| Crystal | Space group | System | Functional | Remark | Result | observed |
|---|---|---|---|---|---|---|
| tetragonal Sc₂GaN₃ | I4/mmm | - | WC | - | elastic constant C13 131.9 GPa; elastic constant C33 361.1 GPa; elastic constant C44 154.6 GPa; Poisson's ratio (Hill average) 0.215; longitudinal speed of sound in a polycrystal 8.784 km/s; transverse speed of sound in a polycrystal 5.290 km/s | - |
| CaB6 | Pm-3m | -2.25% uniaxial strain along [001], other dimensions held | r2SCAN | - | mean distance to the nearest neighbour 1.849 Å; shortest distance from B to its first shell of neighbours 1.626 Å; longest distance from B to its first shell of neighbours 1.747 Å | - |
| trigonal HfMoTiN₃ | P3m1 | - | PET-OMat-S (machine-learned potential) | - | bulk modulus 250 GPa | - |
| Sb | Pm-3m | - | PBEsol | - | Poisson's ratio (Hill average) 0.337 | Sb (rhombohedral, R-3m): Poisson's ratio 0.33 (polycrystal, derived from measured elastic moduli) |
| rhombohedral ordered Sn₀.₅Si₀.₅C | R3m | - | PBEsol | - | volume 13 Å³ per atom | - |
| rhombohedral Mn₂SbPSe₆ | R3 | -2.4% equibiaxial strain in (0001) | rVV10 | - | net moment 0.8 μB per atom | - |
| orthorhombic CaMgAsI | Pmm2 | - | PET-OMat-S+D3(BJ) (machine-learned potential) | - | volume 35 Å³ per atom | - |
| tetragonal ordered Sn₀.₅Ge₀.₅O | P4/nmm | - | LDA (VWN) | - | hole mass (harmonic mean over directions) 1.096 m_e | - |
| wurtzite InN | P6₃mc | - | GFN1-xTB (tight binding) | - | volume 17 Å³ per atom | volume 15.39 Å³/atom (diffraction) |
| orthorhombic Ta₂NbN₃ | Imm2 | - | PBEsol | - | density of states within about 0.4 eV of the Fermi level 0.082 states/eV per atom | - |
| CdHgSSe | P3m1 | - | PBE | - | energy of formation -0.4 eV per atom | - |
| trigonal ordered Sn₀.₁₂₅Ge₀.₂₅Si₀.₆₂₅ | P3m1 | +1.6% equibiaxial strain in (0001) | GFN1-xTB (tight binding) | - | energy relative to the unstrained cell 5.356 meV/atom; mean in-plane stress, positive in tension 2.257 GPa | - |
| SiGe | R-3m | - | GFN1-xTB (tight binding) | - | volume 23 Å³ per atom | - |
| ilmenite MgSnO₃ | - | -0.5% equibiaxial strain in (0001) | SevenNet-0+D3(BJ) (machine-learned potential) | - | volume 11 Å³ per atom | - |
| tetragonal GdCuAs₂ | P4/nmm | - | PW91+U | doubtful | spin polarisation near the Fermi level -1.16 % | - |
| PtS₂ | - | sheet | LDA | - | mean in-plane Young's modulus of the sheet 82.90 N/m | - |
| Zr6CoAlSb | P-6 | - | MACE-MPA-0 (machine-learned potential) | - | volume 21 Å³ per atom | - |
| monoclinic ordered Ta₀.₂₅Nb₀.₇₅O₂ | C2/m | +2% uniaxial deformation along [100] | revPBE | - | calculated band gap 0.0 eV | - |
| monoclinic CdZn₃S₃Se | Pm | - | PBEsol | - | volume 21 Å³ per atom | - |
| orthorhombic HfW₂MoSi₄ | Pmmm | under an applied pressure of 10 GPa | PBEsol | - | volume 14 Å³ per atom | - |
| monoclinic SnZrSiO₆ | P2 | - | PBE | - | density 2.984 g/cm³; mean distance to the nearest neighbour 1.775 Å; lattice constant a 5.632 Å; lattice constant b 6.387 Å; lattice constant c 5.778 Å; β of the conventional cell 116.6 ° | - |
| orthorhombic MnAs | Pnma | - | PBEsol | - | density of states within about 0.2 eV of the Fermi level 0.533 states/eV per atom; spin polarisation near the Fermi level -44.21 %; largest spin moment on one atom 1.668 μB | MnAs (P63/mmc): ordered moment 3.3 μB (for Mn, 4 K, neutron diffraction) |
| tetragonal TiO₂ | P4₂/nmc | same cell size and shape as HfO₂ | PBEsol | without LO-TO splitting | top optical phonon 577 cm⁻¹ | unstrained TiO2 (rutile, P42/mnm): highest zone-centre phonon 826 cm⁻¹ (Raman-active B2g mode) |
| 2H-AgCoO₂ | - | +2.25% equibiaxial strain in (0001) | PBE+U | - | energy relative to the unstrained cell 9.782 meV/atom; mean in-plane stress, positive in tension 6.494 GPa | - |
| monoclinic ordered In₀.₂₅Al₀.₇₅As | Cm | - | HSE06 | - | calculated band gap 2.0 eV | - |
| orthorhombic In₄TeSe₂S | Fmm2 | -1.5% equibiaxial strain in (001) | LDA | - | lattice constant a 6.567 Å; lattice constant b 11.03 Å; lattice constant c 11.30 Å; density 6.305 g/cm³; mean distance to the nearest neighbour 2.746 Å; shortest distance from Te to its first shell of neighbours 2.788 Å | - |
| rhombohedral CdMnS₂ | R3̄m | - | PBEsol | - | calculated band gap 0.1 eV | Mn0.5Cd0.5S (alloy): optical gap 2.24 eV (powder, direct-gap plot, (αhν)^2, diffuse reflectance Tauc plot) |
| monoclinic FeNiBAs | Pm | under an applied pressure of 6 GPa | PBEsol | - | volume 11 Å³ per atom | - |
| orthorhombic GaB₃N₃As | Pmm2 | - | PBE+D3(BJ) | - | calculated band gap 0.5 eV | - |
| trigonal ordered In₀.₅Al₀.₅N | P3m1 | - | PBEsol | doubtful | static permittivity 11 | - |
| cubic CoTiF₆ | Fm3̄m | - | PBEsol | not the ground state; without LO-TO splitting | top optical phonon 626 cm⁻¹ | - |
| Na6CS | Pmmm | at 1.5 GPa | PBEsol | - | longest distance from Na to its first shell of neighbours 3.077 Å; change in volume -6.293 % | - |